Relaxed structures from a DFT study of Zn on Ti's site in TiO2 (P42/mnm)

They can include metastable forms and reference structures, such as a clean host or a free molecule. Learned potentials proposed many of the starting structures, and made any amorphous part.

A periodic cell (O52Ti25Zn), relaxed in r2SCAN with forces of up to 0.16 eV/Å left:
78
Lattice="9.1927 0 -2.9531 0 4.5963 -8.8593 4.5963 9.1927 0" pbc="T T T"
Zn 9.066 4.704 -11.719
Ti 6.931 6.922 -10.369
O 8.295 10.032 -10.358
Ti 11.54 11.482 -10.358
O 10.109 8.281 -10.327
O 10.11 12.911 -10.294
O 8.201 5.552 -10.154
Ti 9.191 4.6 -8.881
O 1.436 5.969 -8.854
O 10.581 5.988 -8.86
O 3.22 7.785 -8.859
Ti 4.627 9.232 -8.894
O 10.587 10.592 -8.861
Ti 4.627 4.676 -8.843
O 5.948 6.054 -8.833
O 7.778 7.836 -8.83
Ti 9.231 9.142 -8.813
O 6.051 10.596 -8.833
O 12.392 12.371 -8.84
O 7.775 12.467 -8.83
O 5.501 3.712 -7.372
O 8.276 5.505 -7.352
Ti 11.421 6.843 -7.363
Ti 2.331 6.877 -7.397
Ti 6.902 6.882 -7.412
O 5.494 8.3 -7.392
O 10.076 8.291 -7.37
O 3.705 10.104 -7.405
O 8.323 10.119 -7.385
O 12.876 10.077 -7.396
Ti 11.438 11.532 -7.419
O 0.905 3.675 -7.306
O 3.714 5.501 -7.338
Ti 6.816 11.561 -7.322
O 7.788 3.199 -5.912
Ti 9.172 4.586 -5.912
O 6.014 6.024 -5.876
O 10.561 5.99 -5.894
O 3.183 7.791 -5.902
O 7.811 7.827 -5.909
O 12.312 7.807 -5.95
Ti 4.57 9.11 -5.949
Ti 9.183 9.321 -5.9
O 5.995 10.592 -5.888
O 10.582 10.622 -5.891
O 3.223 3.181 -5.848
Ti 4.641 4.611 -5.843
Ti 7 6.986 -4.492
O 5.519 8.32 -4.512
O 12.92 10.053 -4.519
Ti 2.258 2.264 -4.429
Ti 6.994 2.256 -4.431
O 0.886 3.68 -4.384
O 10.093 3.683 -4.437
O 5.546 3.783 -4.357
O 3.675 5.493 -4.423
O 8.239 5.481 -4.38
Ti 11.512 6.974 -4.424
O 10.1 8.316 -4.433
O 8.295 10.096 -4.399
Ti 4.526 9.214 -3.058
O 6.03 1.407 -2.955
O 7.853 3.146 -2.954
Ti 9.292 4.587 -2.971
O 12.369 7.771 -2.958
O 1.419 1.307 -2.916
O 3.174 3.184 -2.94
Ti 4.449 4.508 -2.93
O 10.569 6.002 -2.946
O 7.874 7.782 -2.939
Ti 9.249 9.164 -2.936
O 5.779 6.34 -2.836
O 5.434 7.553 -2.054
O 3.722 0.91 -1.475
O 5.521 3.761 -1.504
O 3.654 5.487 -1.457
Ti 2.266 2.214 -1.416
Ti 7.139 6.853 -1.358

A periodic cell (O128Ti63Zn), relaxed in r2SCAN with forces of up to 0.10 eV/Å left:
192
Lattice="-9.1927 -9.1927 0 9.1927 -9.1927 0 0 -9.1927 11.8124" pbc="T T T"
O 3.2 -15.186 0.005
Ti 0.018 -13.798 0.001
O 5.971 -12.388 0.005
O -1.389 -10.594 -0.001
O -6.01 -10.521 0.028
Ti 4.596 -9.187 0.005
Ti -4.544 -9.147 0.015
O -3.183 -7.777 0.015
O 3.208 -5.994 0.003
O 1.458 -3.199 0.011
Zn -0.104 -18.29 0.088
Ti -4.536 -13.844 0.053
Ti -2.276 -16.122 1.473
Ti 2.295 -16.106 1.461
O -3.692 -14.696 1.5
O 0.896 -14.695 1.486
O -5.469 -12.89 1.468
O -0.897 -12.897 1.469
O 3.693 -12.89 1.48
Ti -2.295 -11.501 1.48
Ti 2.317 -11.479 1.457
Ti 6.921 -11.478 1.451
Ti -6.979 -11.447 1.536
O -3.692 -10.091 1.476
O 0.907 -10.086 1.461
O 5.499 -10.079 1.484
O -5.475 -8.284 1.49
O -0.899 -8.284 1.465
O 3.698 -8.288 1.471
Ti -2.264 -6.853 1.497
Ti 2.298 -6.888 1.484
O -3.688 -5.494 1.475
O 0.902 -5.489 1.483
O -0.879 -3.687 1.478
O -0.961 -17.425 1.648
O -8.281 -10.125 1.554
Ti 0.006 -18.385 2.949
Ti 4.609 -13.798 2.943
O 1.398 -12.388 2.939
O -1.395 -10.59 2.941
O 3.199 -10.589 2.949
Ti -0.009 -9.178 2.918
O -3.192 -7.784 2.95
O 1.401 -7.796 2.948
O -3.225 -16.955 2.99
O 1.407 -16.985 2.97
O 3.203 -15.181 2.96
O -1.415 -15.143 2.973
Ti -0.011 -13.796 2.958
Ti -4.629 -13.749 2.954
O -7.787 -12.401 2.984
O -3.193 -12.389 2.957
O 5.992 -12.399 2.958
O -5.978 -10.598 2.98
O 7.793 -10.604 2.971
Ti -4.592 -9.197 2.962
Ti 4.615 -9.174 2.955
O -1.397 -5.98 2.965
O 3.197 -5.99 2.956
Ti 0.005 -4.596 2.967
O 3.693 -17.48 4.435
Ti 2.298 -16.075 4.42
Ti -2.275 -16.043 4.419
O -3.698 -14.679 4.442
O 0.903 -14.669 4.439
O 5.489 -14.684 4.449
O -5.508 -12.892 4.446
O -0.878 -12.866 4.444
O 3.69 -12.883 4.424
O 8.29 -12.9 4.444
Ti -2.286 -11.48 4.438
Ti 2.278 -11.511 4.373
Ti 6.889 -11.503 4.415
O -3.693 -10.081 4.437
O 0.902 -10.1 4.397
O 5.506 -10.083 4.43
O -0.904 -8.289 4.399
O 3.698 -8.291 4.438
Ti -2.314 -6.904 4.438
Ti 2.296 -6.902 4.44
O 0.902 -5.496 4.435
O 0.909 -19.279 4.469
O -0.907 -17.472 4.463
Ti -6.891 -11.474 4.463
Ti 0.013 -9.224 5.85
O 1.397 -21.589 5.921
O -1.392 -19.791 5.91
O 3.197 -19.784 5.92
Ti -0.003 -18.372 5.9
Ti 4.584 -18.381 5.907
Ti -4.549 -18.346 5.898
O -3.193 -16.964 5.91
O 1.383 -16.95 5.928
O -5.995 -15.202 5.92
O -1.374 -15.174 5.932
O 3.197 -15.172 5.913
Ti -9.19 -13.797 5.916
Ti -4.599 -13.806 5.904
Ti 4.563 -13.754 5.897
Ti 0.031 -13.748 5.929
O -3.214 -12.391 5.888
O 1.425 -12.364 5.917
O 5.975 -12.384 5.92
O -1.413 -10.585 5.903
O 3.233 -10.575 5.876
O -3.199 -7.797 5.91
O 1.39 -7.79 5.893
O -1.394 -6.009 5.91
Ti 2.411 -11.389 7.3
O 0.935 -10.074 7.284
O -0.898 -22.091 7.387
Ti -2.284 -20.679 7.374
Ti 2.293 -20.69 7.397
O -3.667 -19.268 7.374
O 0.907 -19.277 7.395
O -5.486 -17.497 7.383
O -0.91 -17.48 7.398
O 3.684 -17.472 7.382
Ti -6.893 -16.11 7.4
Ti -2.305 -16.093 7.362
Ti 2.298 -16.059 7.388
Ti 6.875 -16.069 7.377
O -8.295 -14.713 7.394
O -3.693 -14.695 7.386
O 5.502 -14.689 7.364
O -5.504 -12.893 7.387
O -0.92 -12.876 7.381
O 3.653 -12.896 7.421
Ti -2.366 -11.508 7.392
O -3.732 -10.093 7.378
O -0.901 -8.31 7.355
O 0.949 -14.579 7.452
Ti 0.004 -18.376 8.848
O 5.996 -16.997 8.846
O -6.003 -15.201 8.846
O 7.801 -15.202 8.847
O -1.481 -10.569 8.816
Ti -0.061 -9.188 8.755
Ti 0.003 -22.998 8.864
O -3.196 -21.59 8.86
O 1.392 -21.588 8.863
O -1.389 -19.788 8.865
O 3.193 -19.783 8.864
Ti -4.56 -18.38 8.862
Ti 4.579 -18.367 8.857
O -7.769 -17.078 8.878
O -3.182 -16.981 8.866
O 1.384 -16.957 8.862
O -1.402 -15.173 8.868
O 3.229 -15.203 8.867
Ti -4.616 -13.808 8.855
Ti -0.135 -13.818 8.879
Ti 4.677 -13.843 8.865
O -3.219 -12.409 8.854
O 3.273 -10.608 8.86
O 1.188 -12.037 8.972
O 0.845 -10.83 9.751
O 8.339 -17.539 10.24
O 0.902 -23.898 10.331
O -0.898 -22.097 10.34
O 3.685 -22.088 10.333
Ti -2.28 -20.689 10.338
Ti 2.296 -20.687 10.328
O 0.908 -19.279 10.333
O 5.475 -19.28 10.332
O -5.459 -17.479 10.337
O -0.906 -17.48 10.334
O 3.69 -17.478 10.341
Ti 6.974 -16.161 10.328
Ti 2.304 -16.065 10.333
O -3.697 -14.697 10.338
O 5.532 -14.715 10.337
O 0.93 -14.621 10.304
O 3.722 -12.944 10.321
O -3.683 -19.286 10.357
Ti -6.91 -16.137 10.365
Ti -2.306 -16.091 10.366
O -0.929 -12.892 10.361
Ti 2.562 -11.525 10.444
Ti -2.303 -11.448 10.35
O -1.371 -24.419 11.807
Ti 4.594 -22.974 11.804
O -3.19 -21.592 11.808
O 1.402 -21.586 11.81
O 3.203 -19.787 11.806
Ti 0.009 -18.38 11.792
O -7.745 -17.006 11.809
O 1.39 -16.966 11.804
O 6.024 -17.012 11.804
O -1.377 -15.183 11.811
Ti 0.046 -13.753 11.809
O -1.424 -10.621 11.802

A periodic cell (O52Ti25Zn), relaxed in r2SCAN with forces of up to 0.19 eV/Å left:
78
Lattice="9.1927 0 -2.9531 0 4.5963 -8.8593 4.5963 9.1927 0" pbc="T T T"
Zn 9.082 4.706 -11.722
Ti 11.524 11.503 -10.361
O 10.044 12.868 -10.351
Ti 6.94 6.911 -10.317
O 10.087 8.265 -10.312
O 8.343 10.069 -10.337
O 8.229 5.569 -10.162
Ti 4.556 4.575 -8.877
Ti 9.179 4.58 -8.868
O 1.42 5.999 -8.865
Ti 4.494 9.143 -8.89
O 5.962 6.004 -8.835
O 10.598 5.993 -8.821
O 3.173 7.796 -8.846
O 7.773 7.832 -8.829
Ti 9.273 9.176 -8.79
O 5.917 10.618 -8.831
O 10.59 10.582 -8.846
O 7.799 12.337 -8.842
O 12.379 12.387 -8.842
O 5.488 3.687 -7.38
O 3.679 5.466 -7.374
O 8.272 5.513 -7.351
Ti 2.277 6.825 -7.375
Ti 6.89 6.907 -7.428
O 5.481 8.298 -7.401
O 3.675 10.092 -7.384
O 8.293 10.068 -7.367
O 12.896 10.09 -7.397
Ti 11.439 11.518 -7.384
O 0.914 3.687 -7.305
O 10.109 8.29 -7.343
Ti 6.826 11.564 -7.345
Ti 4.615 9.169 -5.957
O 3.202 3.197 -5.897
O 7.792 3.214 -5.91
Ti 4.569 4.544 -5.885
Ti 9.201 4.674 -5.912
O 5.962 5.968 -5.919
O 10.585 6.015 -5.905
O 3.186 7.792 -5.906
O 7.759 7.782 -5.879
Ti 9.112 9.201 -5.886
O 5.995 10.586 -5.881
O 10.603 10.57 -5.891
Ti 7 2.26 -4.474
Ti 6.789 6.799 -4.502
O 5.454 8.254 -4.505
O 12.937 10.06 -4.514
Ti 2.27 2.337 -4.403
O 0.899 3.728 -4.395
O 5.501 3.671 -4.435
O 10.088 3.705 -4.436
O 3.706 5.488 -4.418
O 8.297 5.548 -4.378
Ti 2.333 6.878 -4.428
Ti 11.503 6.914 -4.405
O 10.004 8.251 -4.361
O 8.296 10.117 -4.414
Ti 4.556 9.239 -3.054
O 1.364 1.468 -2.981
O 7.818 3.179 -2.956
Ti 4.603 4.529 -2.954
Ti 9.261 4.553 -2.955
O 12.376 7.767 -2.959
O 6.027 1.396 -2.95
O 3.209 3.184 -2.946
O 6.008 5.925 -2.945
O 10.605 5.966 -2.934
O 3.254 7.783 -2.911
Ti 9.275 9.321 -2.943
O 7.446 8.011 -2.837
O 6.242 8.36 -2.054
O 3.711 0.933 -1.455
Ti 2.245 2.254 -1.456
O 5.491 3.701 -1.454
O 3.67 5.483 -1.49
Ti 6.921 6.636 -1.368

A periodic cell (O52Ti25Zn), relaxed in HSE06 with forces of up to 0.14 eV/Å left:
78
Lattice="9.1927 0 -2.9531 0 4.5963 -8.8593 4.5963 9.1927 0" pbc="T T T"
Zn 9.045 4.715 -11.715
Ti 6.937 6.922 -10.373
O 8.298 10.031 -10.355
Ti 11.543 11.475 -10.351
O 10.099 8.286 -10.325
O 10.097 12.916 -10.295
O 8.206 5.56 -10.14
Ti 9.191 4.616 -8.878
O 1.449 5.985 -8.858
O 10.587 5.991 -8.851
O 3.204 7.778 -8.855
Ti 4.639 9.253 -8.899
O 10.592 10.597 -8.851
Ti 4.623 4.684 -8.843
O 5.954 6.051 -8.826
O 7.768 7.827 -8.825
Ti 9.231 9.129 -8.804
O 6.052 10.607 -8.826
O 12.379 12.369 -8.839
O 7.772 12.456 -8.831
O 5.493 3.717 -7.367
Ti 11.418 6.833 -7.356
Ti 2.343 6.888 -7.396
Ti 6.895 6.873 -7.414
O 5.485 8.304 -7.393
O 10.077 8.295 -7.374
O 3.709 10.1 -7.402
O 8.335 10.103 -7.379
O 12.885 10.067 -7.394
Ti 11.423 11.554 -7.425
O 0.899 3.679 -7.291
O 3.715 5.497 -7.343
O 8.278 5.497 -7.347
Ti 6.801 11.581 -7.316
Ti 4.574 9.088 -5.957
O 7.779 3.193 -5.904
Ti 9.169 4.576 -5.918
O 6.019 6.027 -5.881
O 10.567 5.991 -5.9
O 3.183 7.785 -5.904
O 7.808 7.816 -5.905
Ti 9.186 9.339 -5.904
O 6.007 10.6 -5.89
O 10.586 10.626 -5.892
O 3.208 3.177 -5.847
Ti 4.642 4.618 -5.832
Ti 7.019 6.986 -4.506
O 5.516 8.325 -4.523
O 12.921 10.051 -4.535
Ti 7.006 2.242 -4.432
Ti 2.253 2.256 -4.44
O 0.875 3.682 -4.381
O 10.083 3.69 -4.431
O 5.521 3.785 -4.366
O 3.683 5.489 -4.422
O 8.252 5.476 -4.382
Ti 11.505 6.979 -4.427
O 10.104 8.323 -4.43
O 8.305 10.09 -4.404
Ti 4.521 9.224 -3.083
O 6.036 1.414 -2.951
O 7.834 3.144 -2.954
Ti 9.297 4.593 -2.972
O 3.124 7.792 -2.992
O 7.885 7.774 -2.952
O 12.35 7.75 -2.957
O 1.424 1.316 -2.919
O 3.171 3.181 -2.945
Ti 4.428 4.483 -2.93
O 10.574 6 -2.942
Ti 9.251 9.154 -2.936
O 5.8 6.372 -2.829
O 5.472 7.555 -2.076
O 3.725 0.9 -1.473
O 5.506 3.768 -1.499
O 3.664 5.48 -1.455
Ti 2.262 2.208 -1.408
Ti 7.151 6.852 -1.358

A periodic cell (O52Ti25Zn), relaxed in DD-RSH-CAM with forces of up to 0.16 eV/Å left:
78
Lattice="9.1927 0 -2.9531 0 4.5963 -8.8593 4.5963 9.1927 0" pbc="T T T"
Zn 9.037 4.716 -11.711
Ti 6.939 6.914 -10.364
Ti 11.537 11.475 -10.351
O 10.098 8.291 -10.323
O 8.305 10.032 -10.35
O 10.09 12.917 -10.297
O 8.209 5.562 -10.134
Ti 9.192 4.614 -8.875
O 1.456 5.999 -8.857
O 3.203 7.781 -8.856
Ti 4.637 9.248 -8.897
Ti 4.624 4.682 -8.843
O 10.594 5.997 -8.849
O 5.958 6.051 -8.826
O 7.767 7.824 -8.824
Ti 9.229 9.134 -8.804
O 6.058 10.612 -8.83
O 10.594 10.6 -8.848
O 7.774 12.448 -8.834
O 12.371 12.367 -8.84
O 5.491 3.722 -7.367
Ti 11.428 6.843 -7.359
Ti 2.335 6.886 -7.396
Ti 6.896 6.876 -7.41
O 5.483 8.308 -7.395
O 10.079 8.297 -7.375
O 3.712 10.096 -7.403
O 8.341 10.096 -7.376
O 12.887 10.063 -7.399
Ti 11.426 11.556 -7.419
O 0.9 3.68 -7.278
O 3.72 5.496 -7.345
O 8.281 5.495 -7.346
Ti 6.8 11.581 -7.317
Ti 4.575 9.097 -5.959
O 7.775 3.192 -5.903
Ti 9.17 4.582 -5.917
O 6.022 6.03 -5.879
O 10.57 5.992 -5.904
O 3.185 7.782 -5.906
O 7.804 7.814 -5.907
Ti 9.195 9.327 -5.904
O 6.01 10.602 -5.891
O 10.588 10.628 -5.893
O 3.204 3.175 -5.848
Ti 4.637 4.619 -5.837
Ti 7.014 6.993 -4.505
O 5.514 8.33 -4.525
O 12.921 10.051 -4.547
Ti 7.003 2.242 -4.431
Ti 2.254 2.254 -4.438
O 0.871 3.685 -4.381
O 10.077 3.694 -4.431
O 5.508 3.784 -4.368
O 3.685 5.485 -4.418
O 8.257 5.479 -4.384
Ti 11.496 6.965 -4.425
O 10.102 8.324 -4.43
O 8.308 10.086 -4.408
Ti 4.516 9.22 -3.086
O 7.827 3.144 -2.952
Ti 9.288 4.588 -2.971
O 12.334 7.737 -2.958
O 3.127 7.788 -2.987
O 7.89 7.771 -2.954
O 1.423 1.323 -2.921
O 6.04 1.413 -2.95
O 3.164 3.174 -2.946
Ti 4.422 4.476 -2.931
O 10.573 5.995 -2.942
Ti 9.248 9.162 -2.937
O 5.815 6.38 -2.829
O 5.489 7.562 -2.08
O 3.725 0.897 -1.472
O 5.499 3.767 -1.502
O 3.67 5.476 -1.46
Ti 2.265 2.215 -1.408
Ti 7.154 6.848 -1.361
